HfMnSb<sub>2</sub> (P-3m1) by PET-OMat-S (machine-learned potential) => elastic stiffness constant C<sub>44</sub> 80.51 GPa, Hill-averaged Poisson ratio 0.280, polycrystalline longitudinal sound velocity 3.848 km s⁻¹, isotropic aggregate V<sub>S</sub> 2.128 km s⁻¹, Θ<sub>D</sub> (elastic) 250.8 K
RuSi2 (P4/mmm) by MACE-MPA-0 (machine-learned potential) => elastic stiffness constant C<sub>44</sub> 72.64 GPa, Hill-averaged Poisson ratio 0.298, polycrystalline longitudinal sound velocity 7.311 km s⁻¹, isotropic aggregate V<sub>S</sub> 3.919 km s⁻¹, Θ<sub>D</sub> (elastic) 538.3 K
B<sub>2</sub>GeMgO<sub>6</sub> (R-3) by MACE-MPA-0 (machine-learned potential) => elastic stiffness constant C<sub>44</sub> 70.29 GPa, Hill-averaged Poisson ratio 0.237, polycrystalline longitudinal sound velocity 8.630 km s⁻¹, isotropic aggregate V<sub>S</sub> 5.066 km s⁻¹, Θ<sub>D</sub> (elastic) 803.3 K
TaW7 (I4/mmm) by GFN1-xTB (tight binding) => elastic stiffness constant C<sub>44</sub> 201.3 GPa, Hill-averaged Poisson ratio 0.294, polycrystalline longitudinal sound velocity 5.364 km s⁻¹, isotropic aggregate V<sub>S</sub> 2.899 km s⁻¹, Θ<sub>D</sub> (elastic) 377.7 K
InGaAl5P7 (R3m) by PET-OMAD-S (machine-learned potential) => elastic stiffness constant C<sub>44</sub> 34.98 GPa, Hill-averaged Poisson ratio 0.282, Vickers hardness H<sub>V</sub> from an empirical formula 6.093 GPa, polycrystalline longitudinal sound velocity 6.635 km s⁻¹, isotropic aggregate V<sub>S</sub> 3.656 km s⁻¹, Θ<sub>D</sub> (elastic) 439.2 K
Mg4Sb2N (I4/mmm), on the lattice of Mg4Bi2N by PET-OMat-S (machine-learned potential) => elastic stiffness constant C<sub>44</sub> 28.43 GPa, Hill-averaged Poisson ratio 0.287, polycrystalline longitudinal sound velocity 4.509 km s⁻¹, isotropic aggregate V<sub>S</sub> 2.466 km s⁻¹, Θ<sub>D</sub> (elastic) 296.8 K
Au<sub>2</sub>CoNb (P4/mmm) by SevenNet-0 (machine-learned potential) (remark: doubtful: it relaxed to a cell whose proportions differ from the given one's by over 8%) => elastic stiffness constant C<sub>44</sub> 45.45 GPa, Hill-averaged Poisson ratio 0.411, polycrystalline longitudinal sound velocity 4.316 km s⁻¹, isotropic aggregate V<sub>S</sub> 1.679 km s⁻¹, Θ<sub>D</sub> (elastic) 223.9 K
ScZrN (P-6m2) by PET-MAD-S 1.6 (machine-learned potential) => elastic stiffness constant C<sub>44</sub> 57.45 GPa, Hill-averaged Poisson ratio 0.227, polycrystalline longitudinal sound velocity 6.618 km s⁻¹, isotropic aggregate V<sub>S</sub> 3.933 km s⁻¹, Θ<sub>D</sub> (elastic) 516.8 K
Ba<sub>2</sub>OPo (P4/nmm) by PET-MAD-S 1.6 (machine-learned potential) => elastic stiffness constant C<sub>44</sub> 21.01 GPa, Hill-averaged Poisson ratio 0.248, polycrystalline longitudinal sound velocity 3.362 km s⁻¹, isotropic aggregate V<sub>S</sub> 1.945 km s⁻¹, Θ<sub>D</sub> (elastic) 201.0 K
AgAl<sub>3</sub>Eu (I4mm) by PET-OMat-S (machine-learned potential) => elastic stiffness constant C<sub>44</sub> 41.92 GPa, Hill-averaged Poisson ratio 0.275, polycrystalline longitudinal sound velocity 4.459 km s⁻¹, isotropic aggregate V<sub>S</sub> 2.486 km s⁻¹, Θ<sub>D</sub> (elastic) 297.8 K
Mn2Sn (P-62m) by MACE-MPA-0 (machine-learned potential) => elastic stiffness constant C<sub>44</sub> 37.41 GPa, Hill-averaged Poisson ratio 0.322, polycrystalline longitudinal sound velocity 4.102 km s⁻¹, isotropic aggregate V<sub>S</sub> 2.103 km s⁻¹, Θ<sub>D</sub> (elastic) 275.3 K
AuGdGe (P6<sub>3</sub>/mmc) by PET-OMat-S (machine-learned potential) => elastic stiffness constant C<sub>44</sub> 41.84 GPa, Hill-averaged Poisson ratio 0.265, polycrystalline longitudinal sound velocity 3.584 km s⁻¹, isotropic aggregate V<sub>S</sub> 2.026 km s⁻¹, Θ<sub>D</sub> (elastic) 239.0 K
Co<sub>6</sub>IrPt (P-6m2) by MACE-MPA-0 (machine-learned potential) => elastic stiffness constant C<sub>44</sub> 90.46 GPa, Hill-averaged Poisson ratio 0.294, polycrystalline longitudinal sound velocity 5.351 km s⁻¹, isotropic aggregate V<sub>S</sub> 2.891 km s⁻¹, Θ<sub>D</sub> (elastic) 419.3 K
wurtzite indium mononitride (P6<sub>3</sub>mc) by PET-OMat-S+D3(BJ) (machine-learned potential) => elastic stiffness constant C<sub>44</sub> 54.56 GPa, Hill-averaged Poisson ratio 0.304, Vickers hardness H<sub>V</sub> from an empirical formula 8.753 GPa, polycrystalline longitudinal sound velocity 5.511 km s⁻¹, isotropic aggregate V<sub>S</sub> 2.922 km s⁻¹, Θ<sub>D</sub> (elastic) 387.8 K; vs measured: nanoindentation hardness = 8.8 GPa (295 K, nanoindentation on the basal faces), Debye temperature = 660 K (calorimetric, fit over narrow temperature range, heat capacity Debye fit); InN (P63mc): C44 = 55 GPa (film, grazing-incidence inelastic x-ray scattering)
PbP2O6F2 (P-3) by SevenNet-0+D3(BJ) (machine-learned potential) (remark: doubtful: it relaxed to a cell whose proportions differ from the given one's by over 8%) => elastic stiffness constant C<sub>44</sub> 6.40 GPa, Hill-averaged Poisson ratio 0.165
NaPdSb (P63/mmc) by PET-OMat-S (machine-learned potential) => elastic stiffness constant C<sub>44</sub> 16.87 GPa, Hill-averaged Poisson ratio 0.339, polycrystalline longitudinal sound velocity 3.739 km s⁻¹, isotropic aggregate V<sub>S</sub> 1.847 km s⁻¹, Θ<sub>D</sub> (elastic) 226.1 K
BeCaHN (P3m1) by SevenNet-0 (machine-learned potential) => elastic stiffness constant C<sub>44</sub> 42.75 GPa, Hill-averaged Poisson ratio 0.301, polycrystalline longitudinal sound velocity 7.006 km s⁻¹, isotropic aggregate V<sub>S</sub> 3.736 km s⁻¹, Θ<sub>D</sub> (elastic) 571.6 K
Au<sub>3</sub>Cu (I4/mmm) by vdW-DF => elastic stiffness constant C<sub>44</sub> 34.39 GPa
Co<sub>5</sub>Mo<sub>4</sub>V (P4/mmm) by MACE-MPA-0 (machine-learned potential) => elastic stiffness constant C<sub>44</sub> 109.3 GPa, Hill-averaged Poisson ratio 0.342, polycrystalline longitudinal sound velocity 5.987 km s⁻¹, isotropic aggregate V<sub>S</sub> 2.936 km s⁻¹, Θ<sub>D</sub> (elastic) 419.9 K
CSi<sub>6</sub>Ti<sub>10</sub> (P-31m) by PET-OMat-S (machine-learned potential) => elastic stiffness constant C<sub>44</sub> 110.8 GPa, Hill-averaged Poisson ratio 0.199, polycrystalline longitudinal sound velocity 8.229 km s⁻¹, isotropic aggregate V<sub>S</sub> 5.046 km s⁻¹, Θ<sub>D</sub> (elastic) 679.1 K
Co3Ru4Cu5 (P3m1) by SevenNet-0 (machine-learned potential) => elastic stiffness constant C<sub>44</sub> 26.00 GPa, Hill-averaged Poisson ratio 0.413, polycrystalline longitudinal sound velocity 4.588 km s⁻¹, isotropic aggregate V<sub>S</sub> 1.770 km s⁻¹, Θ<sub>D</sub> (elastic) 257.2 K
Ba3Mg2Cu2Bi4 (P-3m1) by vdW-DF3-opt2 => elastic stiffness constant C<sub>44</sub> 26.46 GPa, Hill-averaged Poisson ratio 0.240, polycrystalline longitudinal sound velocity 3.240 km s⁻¹, isotropic aggregate V<sub>S</sub> 1.894 km s⁻¹, Θ<sub>D</sub> (elastic) 197.6 K
Co8Mn3FeGa4 (Pm-3m) by PBEsol => elastic stiffness constant C<sub>44</sub> 158.2 GPa, largest atomic spin magnetic moment 2.687 μ_B, Hill-averaged Poisson ratio 0.311, polycrystalline longitudinal sound velocity 6.192 km s⁻¹, isotropic aggregate V<sub>S</sub> 3.241 km s⁻¹, Θ<sub>D</sub> (elastic) 482.8 K
CaCo<sub>2</sub>Ga<sub>2</sub> (I4/mmm) by PET-OMat-S (machine-learned potential) => elastic stiffness constant C<sub>44</sub> 35.66 GPa, Hill-averaged Poisson ratio 0.314, polycrystalline longitudinal sound velocity 4.625 km s⁻¹, isotropic aggregate V<sub>S</sub> 2.409 km s⁻¹, Θ<sub>D</sub> (elastic) 313.0 K